First-principles data

ordered AlP$_{0.25}$Sb$_{0.75}$ [Pmm2] / DFT (PBEsol) / atomic volume 26.8 Å3/atom
tetragonal CsO$_2$ [I4/mmm], under biaxial strain of -3.6% in the (001) plane, other dimensions fixed / PET-OMAD-S (machine-learned potential) / lowest ω$_{opt}$(Γ) (< 0 if imaginary) 150.9 cm-1
B$_2$Mn [P6/mmm], 20 GPa / DFT (PBEsol) / volumetric strain -6.612 %
Co$_9$LaMg$_2$ [R-3m] / DFT (PBE) / N(E) within ~0.4 eV of E$_F$ 1.215 states/eV per atom
ordered Sn$_{0.5}$Ge$_{0.5}$O [P4/nmm], under biaxial strain of +1.6% in the (001) plane, other dimensions fixed / rev-vdW-DF2 / CBM effective mass 0.30 m_0
ordered Sn$_{0.5}$Ge$_{0.25}$Si$_{0.25}$ [P-4m2], under biaxial strain of -1% in the (001) plane / DFT (PBEsol) / strain perpendicular to the (001) plane 0.921 %
Ge$_2$N$_4$Sn [R3m] / PET-MAD-S 1.6 (machine-learned potential) (remark: without LO-TO splitting) / highest-frequency Γ mode without LO–TO splitting 878 cm-1
MgZn4S5 [R3m], -1.5% biaxial strain in the (0001) plane / PBE+D4 / calculated direct gap E$_g$,dir 2.134 eV
MgN$_2$Sn [P3m1] / MACE-MPA-0 (machine-learned potential) / atomic volume 14.5 Å3/atom
ordered In$_{0.5}$Ga$_{0.5}$Se$_{0.5}$Te$_{0.5}$ [R3m] / DFT (r2SCAN) (remark: doubtful: it includes the strain energy of another functional's geometry) / ΔH$_f$ -0.56 eV/atom
ordered AlSe$_{0.75}$S$_{0.25}$ [P3m1] / PBE+D3(BJ) (remark: without LO-TO splitting) / highest-frequency Γ mode without LO–TO splitting 471 cm-1
Al$_2$Ni$_6$Y$_3$ [Im-3m] / DFT (PBE) / a-axis length 8.909 Å; vs experimental value: a = 8.915 Å (diffraction)
C$_2$GeIn$_4$ [R3m], 4 GPa / r2SCAN+rVV10 / atomic volume 19.1 Å3/atom
BaHfO$_6$PbSr [Pmm2], in the unit cell of BaSrHfTiO$_6$ / vdW-DF2 / hole effective mass (harmonic mean over directions) 1.233 m_0
ScInAlN3 [Imm2], -1.5% uniaxial strain along [100] / PET-OMat-S+D3(BJ) (machine-learned potential) / atomic volume 10.7 Å3/atom
TaW6 [I4/mmm], -1.5% biaxial strain in the (001) plane / EAM (force field) / atomic volume 15.8 Å3/atom
Ga4TeSeS2 [P3m1], +1.6% biaxial strain in the (0001) plane, other dimensions held / HSE06@PBE / calculated band-gap energy 0.85 eV
zinc-blende NNb / MACE-MPA-0 (machine-learned potential) / atomic volume 13.0 Å3/atom; vs experimental value: NNb (Fm-3m): volume = 10.52 Å³/atom (diffraction)
h-MgO, under uniaxial strain of +2.25% in the [0001] direction, other dimensions fixed / DFT (PBE) / avg. NN distance r$_{NN}$ 2.031 Å / minimum distance from Mg to its nearest neighbors 2.031 Å / longest Mg–X distance (X = first-shell neighbor) 2.163 Å
rock-salt ScN [Fm-3m] / DFT (PBEsol) / atomic volume 11.2 Å3/atom; vs experimental value: volume = 11.46 Å³/atom (diffraction)
cubic perovskite AlLaO$_3$, ε_[111] = +0.8%, uniaxial / DFT (r2SCAN) / a-axis length 3.790 Å / ρ$_{calc}$ 6.523 g/cc / avg. NN distance r$_{NN}$ 2.050 Å / minimum distance from Al to its nearest neighbors 1.895 Å / longest Al–X distance (X = first-shell neighbor) 1.895 Å / mean transverse normal strain -0.146 %; vs experimental value: unstrained AlLaO3 (cubic perovskite, Pm-3m): a = 3.791 Å; unstrained AlLaO3 (pseudocubic perovskite, R-3c): density = 6.51 g/cm³ (single crystal, 298 K)
ZnSiN2 [P3m1], +1% uniaxial strain along [0001], other dimensions held / HSE06@PBE / calculated band-gap energy 2.17 eV
Pd4GeSi [C2/m] / MACE-MPA-0 (machine-learned potential) / lowest ω$_{opt}$(Γ) (< 0 if imaginary) 17.78 cm-1
O$_4$TaW [P-42$_1$m] / DFT (PBEsol) / N(E) within ~0.4 eV of E$_F$ 0.375 states/eV per atom